Computed values

optPBE-vdW predicts that Ag6In2BiSb (space group #187) has a V/N of 24.1 Å^3/atom.
MACE-MPA-0 (machine-learned potential) predicts that Mo6Co7 (space group R-3m) (at 3 GPa) has a V/N of 12.4 Å^3/atom. In experiments on Mo6Co7 (R-3m) at ambient pressure, the volume is 12.90 Å³/atom (diffraction).
GGA-PBEsol predicts that Ga2ScAl3N4P2 (space group #8) (+2% biaxial strain in the (001) plane) has a V/N of 14.6 Å^3/atom.
GGA-PBEsol gives Fe3PtNi4 (space group Pmmm) (+1% uniaxial strain along [100]) a V/N of 11.5 Å^3/atom.
GGA-PBEsol gives Pb2HgZnSe4 (space group #6) a V/N of 30.6 Å^3/atom.
r²SCAN predicts that TiZr6Bi (space group P3) has a V/N of 22.6 Å^3/atom.
rev-vdW-DF2 gives Ga2Te2S3 (space group C2/m) a V/N of 25.6 Å^3/atom.
r²SCAN gives Au2InSn4 (space group R-3m) a V/N of 25.7 Å^3/atom.
r²SCAN predicts that Nb4ReMo (space group #65) (at 6 GPa) has a V/N of 16.5 Å^3/atom.
PET-OMat-S (machine-learned potential) gives Sc5PdAl4 (space group #123) a V/N of 19.1 Å^3/atom.
vdW-DF2 predicts that LaLiCdAs2 (space group #156) has a V/N of 26.5 Å^3/atom.
PET-OMat-S (machine-learned potential) predicts that Ni3AuIn2 (space group #191) (-0.8% biaxial strain in the (0001) plane) has a V/N of 17.0 Å^3/atom.
MACE-MPA-0 (machine-learned potential) gives TlPdF3 (space group #221) a V/N of 16.4 Å^3/atom.
GGA-PBEsol gives La2Te2HF (space group #187) a V/N of 22.6 Å^3/atom.
GGA-PBEsol gives Cu2ZnSi2 (space group C2/m) (+1% biaxial strain in the (001) plane) a V/N of 14.5 Å^3/atom.
DFT-LDA predicts that TiMoS4 (space group #187) (+2% biaxial strain in the (0001) plane) has a V/N of 17.7 Å^3/atom.
HISS gives NaTaS3 (space group Pnma) (at 3 GPa) a V/N of 19.6 Å^3/atom.
r²SCAN gives Pb3CdSe4 (space group #139) (at 4 GPa) a V/N of 26.2 Å^3/atom.
GGA-PBEsol gives Co2PtPd (space group P4/mmm) a V/N of 12.8 Å^3/atom.
HSE gives lanthanum zirconate (La2Zr2O7) (space group #12) (-1.5% biaxial strain in the (001) plane) a V/N of 18.0 Å^3/atom. In experiments on unstrained La2Zr2O7 (Fd-3m), the volume is 14.35 Å³/atom (diffraction).
HSE gives InAl4As4Sb (space group #160) (+0.5% biaxial strain in the (0001) plane) a V/N of 25.4 Å^3/atom.
GGA-PBEsol predicts that CaNiAl4Ge2 (space group #166) has a V/N of 18.6 Å^3/atom.
r²SCAN+D3(BJ) predicts that C2H6O6 (space group P21/c) (at 1.5 GPa) has a V/N of 7.6 Å^3/atom. In experiments on C2H6O6 (P21/c) at ambient pressure, the volume is 8.74 Å³/atom (100 K, diffraction).
OFR2 gives Yb2Sc2O (space group #123) (at 8 GPa) a V/N of 18.7 Å^3/atom.